Simulation summary

- Zr3GeO8 (I-42m), +0.8% equibiaxial strain in (001): rigid-ion Morse (force field) volume 11.2 Å³/atom; vs measured: unstrained Zr3GeO8 (I-42m): volume = 10.91 Å³/atom (diffraction)
- ZnHgSeTe (Pmm2): revTPSS volume 28.6 Å³/atom
- GaAlSe3 (C2/m), +1% equibiaxial strain in (001): DFT (PBE) volume 23.4 Å³/atom
- Ni4In7Sb (R3m), -1.2% equibiaxial strain in (0001): DFT (LDA) volume 18.5 Å³/atom